Calculated properties

1. YBS3 (space group C2/m), +1.5% equibiaxial strain in (001): GGA-PBEsol volume per atom 18 Å³ per atom
2. Ca2PdAu (space group Fm-3m): PET-OMAD-S (machine-learned potential) (remark: without LO-TO splitting) maximum zone-center phonon frequency (no LO-TO splitting) 212 cm⁻¹
3. ZrNbAlC (space group P-6m2): HSE06 theoretical energy band gap 0.0 eV
4. La3SnC (space group I4mm): GGA-PBEsol theoretical energy band gap 0.0 eV
5. PbNbP2O8 (space group C2/m), cell parameters taken from BaNbP2O8: HISS (remark: doubtful: a missing or small moment may come from starting with too little spin, or none) theoretical energy band gap 0.0 eV
6. Ga3BP4 (space group R3m): r²SCAN average electron effective mass 0.24 m₀
7. NaYOsH6 (space group F-43m): PET-MAD-S 1.6 (machine-learned potential) volume per atom 10 Å³ per atom
8. Pd2AgAs (space group Fm-3m): GGA-PBEsol (remark: without LO-TO splitting) maximum zone-center phonon frequency (no LO-TO splitting) 179 cm⁻¹
9. Al2B3N5 (space group R3m), -1.5% equibiaxial strain in (0001): HSE06 theoretical smallest direct gap 4.957 eV
10. TiRh2Zn (space group Pmmm): GGA-PBEsol (remark: without LO-TO splitting) maximum zone-center phonon frequency (no LO-TO splitting) 289 cm⁻¹
11. Cd3BeSe4 (space group R3m): HSE06 (remark: without LO-TO splitting) maximum zone-center phonon frequency (no LO-TO splitting) 535 cm⁻¹
12. ferroelectric LiTaO3 (space group R3c), -1.6% biaxial strain in the (10-10) plane: r²SCAN volume per atom 10 Å³ per atom; vs expt.: unstrained LiTaO3 (R3c): volume 10.56 Å³/atom (diffraction)